When monoclinic nickel vanadium oxide (NiVO4) (P2/c) (under uniaxial strain of -2.25% in the [010] direction) is calculated with DFT (PBEsol), the atomic volume is 9.0 Å³/atom. We ran r2SCAN meta-GGA on monoclinic hafnium titanium carbide (Hf2Ti2C3) (C2/m) and found that its atomic volume is 13.0 Å³/atom. We ran DFT (PBEsol) on RaMgSbH (P3m1) and found that its directionally averaged hole effective mass (harmonic mean) is 0.592 m_0, its isotropic shear modulus μ (Hill approximation) is 24.30 GPa, its Young's modulus E in the Hill approximation is 59.35 GPa, its C11 is 85.83 GPa and its C12 is 28.86 GPa. We ran r2SCAN meta-GGA on hexagonal tin telluride (SnTe2) (P63mc) (remark: doubtful) and found that its D(E) averaged from about 0.2 eV below to about 0.2 eV above E_F is 0.327 states/eV per atom. When trigonal Sr-Pt-Au compound Sr6Pt2Au (P-31m) ((0001) biaxial strain, ε = -1.2%) is calculated with MS-PBEl (remark: doubtful: the k-mesh, or the interpolation on it, may be too coarse), the D(E) averaged from about 0.2 eV below to about 0.2 eV above E_F is 0.524 states/eV per atom. We ran rev-vdW-DF2 on orthorhombic AuSbS2 (Pnma) and found that its heat of formation is -0.13 eV/atom. We ran HISS on tetragonal Cr-Co-Ga compound CrCo4Ga3 (P4/mmm) (pressurized to 8 GPa) and found that its D(E) averaged from about 0.2 eV below to about 0.2 eV above E_F is 0.349 states/eV per atom, its spin polarisation of the electronic states near the Fermi level is -32.00 % and its maximum site-projected spin moment is 2.276 μB. We ran HSE06 hybrid DFT on monoclinic MgSiAsP (Cc) (P1 ordering, 67% unlike pairs) and found that its relative energy E_rel (reference: I212121 ordering) is -2.780 meV/atom. When orthorhombic CuC2N3 (Cmcm) is calculated with mTASK (remark: doubtful), the directionally averaged hole effective mass (harmonic mean) is 3.039 m_0. When IrCoAl2 (P4/mmm) (+3% biaxial strain in the (001) plane) is calculated with PET-OMat-S (machine-learned potential), the strain energy per atom is 24.57 meV/atom and the mean in-plane stress σ_∥ (positive = tensile) is 9.999 GPa. We ran r²SCAN+rVV10 on orthorhombic lanthanum cobalt bismuth antimonide (La4CoBiSb) (Amm2) (under uniaxial strain of +3% in the [100] direction) and found that its atomic volume is 30.3 Å³/atom. We ran DFT (PBEsol) on orthorhombic V-Ru compound VRu (Imma) and found that its atomic volume is 13.1 Å³/atom. In experiments on VRu (Pm-3m), the volume is 13.37 Å³/atom (diffraction). When cubic scandium calcium tantalum oxide (ScCa2TaO6) (Fm-3m) (in the ScPb2TaO6 lattice) is calculated with DFT (PBEsol) (remark: doubtful), the directionally averaged hole effective mass (harmonic mean) is 1.293 m_0. We ran DFT (PBEsol) on monoclinic Co-Fe compound CoFe (C2/m) and found that its d_min(Co–first shell) is 2.380 Å and its longest Co bond length in the first coordination shell is 2.430 Å. When tetragonal magnesium zirconium nitride (MgZr4N5) (I4/m) is calculated with MS0 (remark: doubtful: it includes the strain energy of another functional's geometry), the heat of formation is -1.71 eV/atom. When wurtzite InAs (P63mc) (ε_biax = +1.6% in the (10-10) plane, all other strains zero) is calculated with SCAN+rVV10, the strain energy per atom is 4.403 meV/atom and the mean in-plane stress σ_∥ (positive = tensile) is 2.021 GPa. We ran DFT (PBEsol) on monoclinic AlGa3P2As2 (Cm) (pressurized to 1 GPa) and found that its atomic volume is 21.2 Å³/atom. We ran DFT-LDA on NpPd2Si2 (I4/mmm) (+3.6% biaxial strain in the (110) plane, other dimensions held) (remark: not the ground state) and found that its magnetization M is 0.76 μB/atom. When tetragonal hafnium cobalt carbide (HfCoC2) (P4/nmm) is calculated with WC, the D(E) averaged from about 0.2 eV below to about 0.2 eV above E_F is 0.453 states/eV per atom. We ran DFT (PBEsol) on NpS (Pm-3m) and found that its B_0 is 109 GPa. When monoclinic Ag-Zn compound Ag5Zn3 (P2/m) is calculated with DFT (PBEsol), the Debye characteristic temperature from elastic data is 246.2 K. We ran AM05 on GeO2 (Pa-3) and found that its isotropic shear modulus μ (Hill approximation) is 154.0 GPa, its Young's modulus E in the Hill approximation is 384.8 GPa, its C11 is 458.1 GPa, its C12 is 154.2 GPa and its C44 is 155.4 GPa. Experimentally, GeO2 (amorphous, vitreous) has a shear modulus of 18.9 GPa (77 K) and a Young's modulus of 43.3 GPa (298 K). When tetragonal chromium platinum phosphide (CrPt5P) (P4/mmm) (up-up-down spin configuration) is calculated with r2SCAN meta-GGA, the D(E) averaged from about 0.4 eV below to about 0.4 eV above E_F is 0.688 states/eV per atom, the spin polarisation of the electronic states near the Fermi level is 22.45 %, the maximum site-projected spin moment is 3.421 μB and the magnetic energy difference ΔE vs. the FM-start calculation is 90.07 meV per Cr atom. We ran PET-OMat-S (machine-learned potential) on orthorhombic Ti-Co-Ir compound Ti6Co5Ir (Immm) (under uniaxial strain of +1% in the [010] direction) and found that its strain energy per atom is 0.626 meV/atom and its applied uniaxial stress (σ > 0 for tension) is 1.458 GPa.